Computed values

Task: estimate the HSE03 result for ScGe2SbTe5 in P3m1 (-0.75% biaxial strain in the (0001) plane).
Answer: theoretical direct band gap 0.591 eV

Q: What does PBE give for Nb$_{4}$CN$_{3}$ in P-3m1 (remark: doubtful: it includes the strain energy of another functional's geometry)?
A: The ΔH$_{f}$ is -1.1 eV/atom.

Task: estimate the PBEsol result for brannerite-type ZnV$_{2}$O$_{6}$ (under uniaxial strain of -3.6% in the [010] direction).
Answer: m$_{h}$* (harmonic average over directions) 1.390 m_e, strain energy 5.470 meV/atom and uniaxial stress (+ tensile, − compressive) -3.667 GPa

Task: estimate the LDA result for Ga$_{2}$CS in P3m1 (+2% biaxial strain parallel to (0001)) (remark: without LO-TO splitting).
Answer: maximum zone-center phonon frequency (no LO-TO splitting) 640 cm^-1

Task: estimate the PBE result for HfTiO$_{4}$ in C2/m (remark: doubtful).
Answer: m$_{h}$* (harmonic average over directions) 1.974 m_e

Experimentally, Co (Im-3m) has an ordered moment of 1.7 μB (film, for Co).
Task: estimate the MS2 result for Co in Im-3m.
Answer: near-Fermi-level density of states (DOS, window half-width ≈ 0.2 eV) 0.860 states/eV per atom, mean Fermi speed 5.237 10⁵ m/s, electron spin polarization in an energy window around E$_{F}$ -66.89 % and largest on-site spin moment 1.907 μ_B

Q: What does PBE give for Mg$_{3}$S$_{2}$Se in P3m1 (remark: doubtful: it includes the strain energy of another functional's geometry)?
A: The ΔH$_{f}$ is -1.4 eV/atom.

Q: What does LDA give for Ba4PbSn5O15 in P4/mmm?
A: The theoretical bandgap is 1.2 eV.

Task: estimate the PBE+D3(BJ) result for W3MoTe8 in Pmm2 (remark: doubtful).
Answer: m$_{h}$* (harmonic average over directions) 1.345 m_e

Task: estimate the PBEsol result for Mg2Hg2S3Se in P3m1.
Answer: average volume per atom 25 Å3/atom

Q: What does PBEsol give for Mg$_{3}$PCl$_{3}$ in Pm-3m?
A: The mass per unit volume is 2.501 g cm⁻³, the average nearest-neighbor distance is 2.594 Å, the unit-cell parameter a is 5.188 Å and the ⟨d$_{NN}$⟩ (Mg site, 6-fold coordination) is 2.594 Å.

Task: estimate the PBE result for ZnSn2O5 in Cmcm.
Answer: ΔH$_{f}$ -1.5 eV/atom

Task: estimate the PBE result for Hf$_{3}$TiO$_{8}$ in C222 (+2% biaxial strain parallel to (001)).
Answer: theoretical bandgap 3.0 eV

Task: estimate the PBEsol result for a freestanding sheet of BiSbSe$_{2}$Te (+0.75% equibiaxial in-plane strain).
Answer: strain energy 0.811 meV/atom and mean in-plane 2D stress (positive = tensile) 0.603 N/m

Task: estimate the PET-MAD-S 1.6 (machine-learned potential) result for In$_{4}$Sb$_{3}$As in P-43m.
Answer: average volume per atom 33 Å3/atom

Q: What does PET-OMat-S (machine-learned potential) give for Cu$_{3}$TaAs$_{2}$I$_{2}$ in Cc?
A: The Voigt–Reuss–Hill shear modulus is 16.14 GPa, the isotropic Young's modulus in the Voigt–Reuss–Hill (VRH) scheme is 39.64 GPa, the max. Γ phonon freq. (computed cell) is 270.1 cm^-1, the E − E(Cmm2 ordering) is 3.965 meV/atom, the ν (Hill average) is 0.228 and the aggregate compressional wave velocity V$_{P}$ is 2.689 km s⁻¹.

Q: What does PBE give for Re3As2S3 in P-62m (on the lattice of Re3P2S3)?
A: The near-Fermi-level density of states (DOS, window half-width ≈ 0.2 eV) is 0.637 states/eV per atom.

Task: estimate the PBEsol result for a sheet of GaSbSeTe2 (on the lattice of InSbSeTe2) (remark: doubtful).
Answer: ionization potential (IP) 4.9 eV

Q: What does mBJ give for GeHf2N4 in P21/m (remark: doubtful)?
A: The m$_{h}$* (harmonic average over directions) is 1.495 m_e.

Task: estimate the PBE result for Ba2LaNbO6 in C2/m (-1.2% biaxial strain in the (001) plane).
Answer: strain energy 2.485 meV/atom and half-trace of the in-plane stress tensor (compression negative) -2.043 GPa

Task: estimate the PET-OMat-S (machine-learned potential) result for HgZnO$_{2}$ in R3m (remark: without LO-TO splitting).
Answer: maximum zone-center phonon frequency (no LO-TO splitting) 541 cm^-1

Q: What does RPBE give for Ti$_{3}$V$_{2}$CN$_{4}$ in R3m?
A: The near-Fermi-level density of states (DOS, window half-width ≈ 0.2 eV) is 0.493 states/eV per atom.

Task: estimate the PBE result for TiSi in Cmmm (-4.5% biaxial strain parallel to (001)).
Answer: near-Fermi-level density of states (DOS, window half-width ≈ 0.2 eV) 0.507 states/eV per atom, strain energy 38.99 meV/atom and half-trace of the in-plane stress tensor (compression negative) -9.913 GPa

Q: What does r²SCAN+rVV10 give for HfZr4CN4 in R-3m (+4.5% uniaxial strain along [0001])?
A: The near-Fermi-level density of states (DOS, window half-width ≈ 0.2 eV) is 0.269 states/eV per atom.